Calculated properties

rock salt SnS (Fm3̄m), at p = 1.5 GPa | MS1 | volume per atom 24 Å³ per atom [experimental value: SnS (Fm-3m) at ambient pressure: volume = 24.39 Å³/atom (diffraction)]
HgCdSTe (R3m), +1% biaxial strain in the (0001) plane | r2SCAN | volume per atom 31 Å³ per atom